Ag2F3 (R-3c), started as R-3c | DFT-r2SCAN | cell parameter a 6.021 Å | theoretical density 6.310 g cm⁻³ | average nearest-neighbor distance 2.217 Å | d_min(Ag–any atom) 2.188 Å
NpAs2 (P4/nmm) | DFT-PBEsol | cell parameter a 3.908 Å | cell parameter along the c axis 7.913 Å | theoretical density 10.63 g cm⁻³ | average nearest-neighbor distance 2.798 Å; vs lab value: a = 3.93, c = 8.137 Å (diffraction)
monoclinic Co3 O6 Rb1 (C2/m), -2% biaxial strain in the (010) plane | DFT-PBEsol | cell parameter a 4.741 Å | length of lattice vector b 8.451 Å | cell parameter along the c axis 6.619 Å | theoretical density 4.617 g cm⁻³ | average nearest-neighbor distance 1.943 Å | d_min(O–first shell) 1.846 Å
cubic B1 Co6 Hf2 (Fm-3m) | DFT-PBEsol | cell parameter a 7.427 Å | theoretical density 11.70 g cm⁻³ | average nearest-neighbor distance 2.093 Å | d_min(B–first shell) 1.940 Å | distance from boron to the furthest atom in its first coordination sphere 1.940 Å
tetragonal Al3 Cu4 (I4/mmm), -1% uniaxial strain along [001] | DFT-r2SCAN | cell parameter a 3.113 Å | cell parameter along the c axis 18.44 Å | theoretical density 6.226 g cm⁻³ | average nearest-neighbor distance 2.513 Å | d_min(Al–first shell) 2.499 Å | distance from aluminum to the furthest atom in its first coordination sphere 3.113 Å; vs lab value: unstrained Al3 Cu4 (ζ): density 5.6 g/cm³
trigonal Cd1 Se4 Te2 Zn5 (P31m), +0.8% biaxial strain in the (0001) plane | DFT-HSE06 | cell parameter a 7.294 Å | cell parameter along the c axis 6.832 Å | theoretical density 5.330 g cm⁻³ | average nearest-neighbor distance 2.525 Å | d_min(Se–first shell) 2.473 Å | distance from selenium to the furthest atom in its first coordination sphere 2.688 Å
monoclinic Ag1 As1 Ga3 P1 Se2 (P2), Pmm2 order | DFT-HSE06 | cell parameter a 3.947 Å | length of lattice vector b 11.94 Å | cell parameter along the c axis 3.951 Å | theoretical density 5.179 g cm⁻³ | average nearest-neighbor distance 2.444 Å
triclinic C₁₈H₁₄O₂Se₂ (P-1), +1.5% biaxial strain in the (001) plane | HSE06+D3 | cell parameter a 4.007 Å | length of lattice vector b 10.25 Å | cell parameter along the c axis 10.81 Å | theoretical density 1.742 g cm⁻³ | average nearest-neighbor distance 1.172 Å | d_min(C–first shell) 1.083 Å